DFT results

1. rhombohedral Pd3In2Sn3 (space group R-3m, No. 166): HSE atomic volume 20.6 A^3/atom
2. rhombohedral K2CdSnI6 (space group R3, No. 146): HSE atomic volume 43.3 A^3/atom
3. tetragonal Pt8Al (space group I4/mmm, No. 139), -2% uniaxial strain along [001]: DFT-LDA atomic volume 14.6 A^3/atom
4. tetragonal MoRu4Al3 (space group P4/mmm, No. 123): GGA-PBEsol atomic volume 13.5 A^3/atom
5. triclinic CoRh3Bi4P4 (space group P1, No. 1), -1% biaxial strain in the (100) plane: r²SCAN atomic volume 18.9 A^3/atom
6. infinite-layer SrCuO2 (space group P4/mmm, No. 123), -3.6% biaxial strain in the (100) plane: MACE-MPA-0 (machine-learned potential) atomic volume 12.9 A^3/atom
7. tetragonal Ca3Ag2In (space group P4/mmm, No. 123): PET-OMat-S (machine-learned potential) atomic volume 26.8 A^3/atom
8. orthorhombic InGa5N3As3 (space group Pmm2, No. 25): GGA-PBEsol atomic volume 17.1 A^3/atom
9. monoclinic ordered Rb0.5Li0.5HBrCl (space group C2, No. 5), +2.4% uniaxial strain along [010]: GGA-PBEsol atomic volume 25.0 A^3/atom
10. tetragonal MnCo7 (space group P4/mmm, No. 123): GGA-PBEsol atomic volume 10.4 A^3/atom
11. monoclinic BaAg2GeS3Se (space group P2_1, No. 4), -2% biaxial strain in the (100) plane: HSE atomic volume 24.6 A^3/atom
12. trigonal AgGaO2 (space group P3m1, No. 156): MACE-MPA-0 (machine-learned potential) atomic volume 12.2 A^3/atom; vs lab value: AgGaO2 (Pna21): volume 13.59 Å³/atom (293 K, diffraction)